DFT results

* half-Heusler MnIrSb (space group F-43m), (211) surface: DFT (r2SCAN) surface energy per unit area 1.41 J/m^2
* baddeleyite-type NbON: hybrid DFT (HSE06) calculated minimum direct energy gap 2.87 eV [measured: NbON (P21/c): band gap 2.1 eV (film)]